Simulation summary

With r2SCAN, we obtain for HfZrTiTeO5 in P1 (remark: doubtful: it includes the strain energy of another functional's geometry) a formation enthalpy of -2.96 eV/atom. With r²SCAN+rVV10, we obtain for HfMoSe2Te2 in P-3m1 (on the lattice of HfZrSe2Te2) a min. optical phonon freq. at Γ (imag. as negative) of 18.61 cm⁻¹. With PET-MAD-S 1.6 (machine-learned potential), we obtain for tetragonal Br4I2K2Te in I4/m (+1.5% biaxial strain in the (001) plane) an energy difference ΔE with respect to the unstrained lattice of 0.801 meV/atom and a half-trace of the in-plane stress tensor (compression negative) of 0.215 GPa. With SOGGA, we obtain for orthorhombic NbZr3 in Pmm2 a DOS within ~0.2 eV of E_F of 1.168 states/eV per atom and a mean magnitude of the group velocity on the Fermi surface of 3.455 10⁵ m/s. Calculations on monoclinic Se2SnTe2Ti in C2 with r2SCAN yield an a-axis lattice constant of 8.756 angstrom, a b lattice parameter of 11.00 angstrom, a c of 6.190 angstrom, a density of 4.655 g/cm3, a nearest-neighbor distance averaged over all atoms of 2.503 angstrom and an average distance from Te to its 2 nearest neighbors of 2.692 angstrom. Calculations on monoclinic Ag4Ni in C2/m with LDA (remark: doubtful) yield a maximum atom-resolved spin moment of 0.000 Bohr magnetons. With r2SCAN, we obtain for rutile iridium(IV) oxide (-1.5% uniaxial strain along [001]) a DOS within ~0.2 eV of E_F of 0.473 states/eV per atom, a direction-averaged Drude plasma frequency of 3.926 eV, a bare in-plane plasma frequency ω_p,ab of 4.287 eV, a c-axis Drude plasma frequency of 3.082 eV, a product of resistivity and electron mean free path, averaged over directions of 11.96 10⁻¹⁶ Ω m² and an in-plane ρ_0 × λ (⊥ c) of 10.46 10⁻¹⁶ Ω m². Calculations on Zr4W4Al3Ga in Amm2 with HSE06 yield a theoretical bandgap energy of 0.00 eV. With r²SCAN+D3(BJ), we obtain for InAlSe2Te in Cm (+0.8% biaxial strain in the (001) plane) an atomic volume of 26.3 Å3/atom. With PBEsol, we obtain for orthorhombic copper germanium telluride (Cu2GeTe3) in Imm2 (+2% biaxial strain in the (010) plane, other dimensions held) (remark: without LO-TO splitting) a highest optical phonon frequency at Γ of 207 cm⁻¹. Calculations on monoclinic GaIrMo4Nb2 in Pm with r2SCAN (remark: doubtful) yield an intrinsic resistivity at 300 K of 168.7 μΩ-cm. Experiment gives IrPSe (pyrite-type derivative) a density of 10.3 g/cm³ (298 K, ordered, X-ray density). With r2SCAN, we obtain for IrPSe in Pmn21 a density of 9.782 g/cm3, a nearest-neighbor distance averaged over all atoms of 2.346 angstrom, an a-axis lattice constant of 3.692 angstrom, a b lattice parameter of 4.767 angstrom, a c of 5.828 angstrom and a Se-site bond length averaged over the 4 nearest neighbours of 2.473 angstrom. In the lab, AlRu (Pm-3m) shows a = 2.992 Å (diffraction) and a density of 7.87 g/cm³ (CsCl type (B2), theoretical density). Calculations on B2 AlRu with r2SCAN yield an a-axis lattice constant of 2.983 angstrom, a density of 8.013 g/cm3, a nearest-neighbor distance averaged over all atoms of 2.583 angstrom and an average distance from Al to its 8 nearest neighbors of 2.583 angstrom. With Stillinger-Weber (force field), we obtain for Hg2Zn4S3Se3 in P3m1 (+2% uniaxial strain along [0001]) (remark: without LO-TO splitting) a highest optical phonon frequency at Γ of 439 cm⁻¹. With PBEsol, we obtain for hexagonal GaO2STi4 in P-6m2 a min. optical phonon freq. at Γ (imag. as negative) of 93.04 cm⁻¹, an e-ph resistivity at 300 K (I ∥ ab) of 144.5 μΩ-cm, a ρ_c (phonon-limited, 300 K) of 146.6 μΩ-cm, a λ_e-ph of 1.123 and a mean free path l_e of conduction electrons at 300 K of 1.539 nm. Calculations on tetragonal As2Ga4PSb in I-4 with GFN1-xTB (tight binding) yield an atomic volume of 24.7 Å3/atom.